Calculated properties

Compound  Symmetry  Case  Functional  Remark  Result  experiment
Ag2HgSiO4  Fmm2  -  HSE06  -  calculated least direct gap 1.51 eV; calculated band gap with spin-orbit coupling 1.09 eV  -
Ir6ZrTm5(010) surface  #65  -  RPBE  -  adsorption energy of H by RPBE -0.93 eV; adsorption energy of S by RPBE -2.21 eV; adsorption energy of H less that of S by RPBE 1.28 eV  -
hafnon (hafnium silicate)  -  (100) facet  the study of adsorption in HSE06+D4 (starting from r2SCAN+rVV10's structures)  -  adsorption energy of H by HSE06+D4 1.67 eV  -
SrIrAl4Si2  P4/mmm  -  r2SCAN  -  energy of formation -0.61 eV per atom  -
K2NiF4-type dicalcium silicate  -  Al interstitial defect  the study of a defect (r2SCAN, against HSE06's band edges)  -  defect's formation energy in mid-gap, under the growth that favours it 4.99 eV; interstitial's formation energy in mid-gap, from its element 4.21 eV  -
In2BaP2(001) surface  #11  -  r2SCAN+rVV10  -  surface energy 0.57 J/m²  -
A-type lanthanum oxide  -  -  r2SCAN+rVV10  -  calculated band gap 4.17 eV  band gap = 5.4 eV (single crystal, optical absorption edge)
zinc-blende InAs  F-43m  (110) surface  RPBE  relaxed again to a volume 9% larger than its try's  adsorption energy of CO by RPBE -0.05 eV; adsorption energy of COOH by RPBE 0.42 eV; adsorption energy of CO less that of COOH by RPBE -0.47 eV  -
Ge2SiS6  #15  -  HSE06  -  calculated band gap 2.80 eV  -
WAl12Sr7O24Se2  #8  -  r2SCAN  -  energy of formation -3.05 eV per atom  -
Al4Ge2O9HF3  #7  -  r2SCAN  -  depth of the self-trapped hole's level 2.30 eV; hole self-trapping energy 0.945 eV  -
GeSb3Se6(0001) surface  #146  -  r2SCAN  -  surface energy 0.10 J/m²  -
Mo2NiP  C2/m  (110) surface  r2SCAN  -  adsorption energy of O by r2SCAN -1.10 eV; adsorption energy of N by r2SCAN -1.10 eV; adsorption energy of N less that of O by r2SCAN 0.002 eV  -
Nb48BeSi15  P1  (1-10) surface  r2SCAN  -  surface energy 2.21 J/m²  -
CuGa3As2Te2  P-4m2  -  HSE06  -  complexity factor of the holes in HSE06 0.7; hole mass in HSE06, in the lightest direction 0.29 mₑ; hole mass in HSE06, in the heaviest direction 0.58 mₑ; least vertical distance from the holes' band to the next, near its edge, in HSE06 0.12 eV; assured complexity factor of the holes in HSE06 0.7; assured density-of-states mass of the holes in HSE06 0.28 mₑ  -
Nb3GeC  Cmcm  (130) surface  r2SCAN  -  adsorption energy of H by r2SCAN -1.092 eV  -
La4Sb3S  R-3m  (01-15) surface  r2SCAN  -  work function 3.29 eV  -
antifluorite potassium oxide  -  -  HSE06  -  calculated band gap 3.10 eV  -
BiTlO3  #161  -  HSE06 with spin-orbit coupling where it matters, over all directions  -  mean electron mass 1.66 electron masses  -
Ru3Ba6O12Cl2  #164  -  r2SCAN  -  bulk modulus 60 GPa  -
AuRhNb6(312) surface  #200  -  PBEsol  -  work function 4.03 eV  -
ericlaxmanite (Cu4O9As2)  -  neutral O vacancy  r2SCAN  -  change of the net moment by a vacancy 0.00 μB  -
Ta5W3  P4/mmm  (113) surface  r2SCAN  -  surface energy 3.24 J/m²  -
GaInZn4O7  #194  -  r2SCAN  -  calculated band gap 1.54 eV  GaInZn4O7 (amorphous): optical gap = 2.85 eV (298 K, nominal target composition, film Zn content differs, Tauc plot)
V2ScCs3O8(01-11) surface  #164  -  band alignment in G0W0 (on r2SCAN's bands)  a learned potential puts a cut that couldn't be used 0.10 J/m² lower  ionisation energy by G0W0 at the most stable face 6.38 eV; electron affinity by G0W0 at the most stable face 0.85 eV  -
SnCa2GeSi2O10(110) surface  #2  -  r2SCAN  -  ionization potential 6.80 eV  -
monoclinic silver antimony sulfide  #9  spin-unpolarized  r2SCAN  -  energy of formation -0.21 eV per atom  AgSbS2 (phase not stated): formation enthalpy = -103 kJ/mol (298 K, EMF)
Ga2InTe3  #12  -  r2SCAN+rVV10  -  calculated least direct gap 1.25 eV  -
GaIn3P4  #215  -  r2SCAN  -  volume 24.3 Å³ per atom  -
potassium trimolybdate (K2Mo3O10)  #15  (010) facet  r2SCAN  -  surface energy 0.26 J/m²  -
In8SbAs7  #216  -  r2SCAN+rVV10  -  density 5.62 g/cm³; energy above competing phases 12 meV/atom; cohesive energy 3.17 eV/atom  -
Nb2ThO7  #12  -  r2SCAN  -  energy of formation -3.29 eV per atom  -